Calculated properties

When Mg2Pd3Si (No. 166) is calculated with r2SCAN, the bulk modulus B_0 is 131 GPa.

When cubic double perovskite Sr2CrSbO6 is calculated with HSE06, the maximum magnitude of the atomic-sphere moment μ(Cr) is 2.44 μB. Experimentally, Sr2CrSbO6 (P-1) has an ordered moment of 2.368 μB (for Cr, 2 K, neutron powder diffraction).